r²SCAN+SOC run on PtNb4 [R-3m] finished: calculated band gap = 0.0 eV
PBEsol run on ZnSiO3 [C2/m] finished: volume = 9 Å³ per atom; vs experimental value: ZnSiO3 (C2/c): volume = 11.05 Å³/atom (diffraction)
PBEsol run on MoW2Ta2N5 [P3m1], +0.8% uniaxial strain parallel to [0001] finished: mean transverse strain = -0.227 %
HSE06 run on CuNb2 [I4/mcm] finished: density of states within about 0.2 eV of the Fermi level = 0.582 states/eV per atom
r2SCAN run on ZnPtY2 [Amm2] finished: density of states within about 0.2 eV of the Fermi level = 0.753 states/eV per atom, mean Fermi velocity = 3.377 10⁵ m/s, Drude plasma energy (mean over directions) = 3.612 eV, resistivity times mean free path, ρλ (mean over directions) = 16.27 10⁻¹⁶ Ω m²
PBEsol run on Ca2SrNP [P4/mmm] finished: formation energy = -1.0 eV per atom
rSCAN run on ZnW2Ti3 [Cmmm] (remark: doubtful: it includes the strain energy of another functional's geometry) finished: formation energy = 0.0 eV per atom
Stillinger-Weber (force field) run on Hg8S6SeTe [R3m] finished: lowest optical phonon at the zone centre (negative if imaginary) = 18.16 cm⁻¹
PBEsol run on ZnPtHf [Cmcm] finished: longitudinal speed of sound in a polycrystal = 4.168 km/s, transverse speed of sound in a polycrystal = 2.002 km/s, elastic Debye temperature = 261.9 K
AM05 run on AuBa2Sb [P4/mmm] finished: lowest optical phonon at the zone centre (negative if imaginary) = 30.68 cm⁻¹
r²SCAN+D4+SOC run on In3ZnBa [I-4m2] finished: density of states within about 0.2 eV of the Fermi level = 0.329 states/eV per atom
r2SCAN run on Sn2Pd2Ba [C2/m], +0.8% uniaxial strain parallel to [100] finished: volume = 25 Å³ per atom
r2SCAN run on NiCoTiHf [Amm2], at the lattice parameters of HfZrCoNi finished: density of states within about 0.2 eV of the Fermi level = 0.920 states/eV per atom, mean Fermi velocity = 2.517 10⁵ m/s
PBEsol run on YZn3 [Pm-3m] (remark: without LO-TO splitting) finished: highest zone-center phonon = 193 cm⁻¹
HSE06 run on Ni3In [P63/mmc], -2.4% uniaxial strain along [1-100] (remark: doubtful: the cell isn't fully relaxed) finished: volume = 14 Å³ per atom
r2SCAN run on ZnSnSb2 [P-4m2] finished: lowest optical phonon at the zone centre (negative if imaginary) = 47.55 cm⁻¹, mean lattice thermal conductivity at 300 K = 14.62 W/(m K), lattice thermal conductivity across the c axis at 300 K = 14.96 W/(m K), lattice thermal conductivity along the c axis at 300 K = 13.92 W/(m K), mean lattice thermal conductivity at 300 K with a single isotope of each element = 15.07 W/(m K); vs experimental value: ZnSnSb2 (I-42d): thermal conductivity = 4.1 W/(m K) (polycrystal, 85% dense, 295 K, less the electrons' part, laser flash)
SevenNet-l3i5 (machine-learned potential) run on Nb3TiCN3 [Pm-3m] finished: formation energy = -1.0 eV per atom
GAM run on Ag4TiMg [Cmmm] finished: volume = 19 Å³ per atom
PBEsol run on Ba3In4O9 [R-3] finished: elastic constant C33 = 222.5 GPa, elastic constant C44 = 30.92 GPa, Poisson's ratio (Hill average) = 0.323, longitudinal speed of sound in a polycrystal = 5.106 km/s, transverse speed of sound in a polycrystal = 2.613 km/s, elastic Debye temperature = 351.1 K
LDA run on GaRh2Mn [Fm-3m] finished: density of states within about 0.2 eV of the Fermi level = 0.588 states/eV per atom, mean Fermi velocity = 2.141 10⁵ m/s, spin polarisation near the Fermi level = 89.12 %, largest spin moment on one atom = 3.206 μB
PBEsol run on AuCaSrSb [F-43m] finished: elastic constant C44 = 19.10 GPa, Poisson's ratio (Hill average) = 0.278, longitudinal speed of sound in a polycrystal = 3.416 km/s, transverse speed of sound in a polycrystal = 1.894 km/s, elastic Debye temperature = 208.7 K
WC run on Zn2Pd2Ca [Fmmm] finished: density of states within about 0.4 eV of the Fermi level = 0.355 states/eV per atom
PET-OMat-S (machine-learned potential) run on Ta3NbW2Cu2 [Pmm2] finished: lowest optical phonon at the zone centre (negative if imaginary) = 99.62 cm⁻¹
PET-OMat-S (machine-learned potential) run on Pt5CdSb [P4/mmm] finished: bulk modulus = 168 GPa